DFT results

| Formula | Space group | Case | Functional | Remark | Calculated smallest direct gap [eV] | expt. |
|---|---|---|---|---|---|---|
| hexagonal Ga2SeTe | No. 187 | P = 3 GPa | GW (G0W0@PBE) | doubtful: the step to a band edge, which was taken from another method's bands, may not hold here | 0.842 | GaTe0.5Se0.5 (alloy, monoclinic, C2/m): band gap = 1.8 eV (nanostructure, photoluminescence) |
| cubic O3SrTi | - | - | GW (G0W0@PBEsol) | - | 3.800 | smallest direct gap = 3.75 eV (cubic perovskite, Γ-Γ) |
| monoclinic InTe | No. 12 | +0.75% isotropic strain within the (001) plane | PBE+D3 | doubtful: the gap is so narrow that the bands may be crossed or inverted | 0.214 | unstrained InTe (I4/mcm): band gap = 0.22 eV (polycrystal, optical absorption) |
| monoclinic Ge5Si7 | No. 8 | +0.5% isotropic strain within the (001) plane | GLLB-SC | - | 1.008 | - |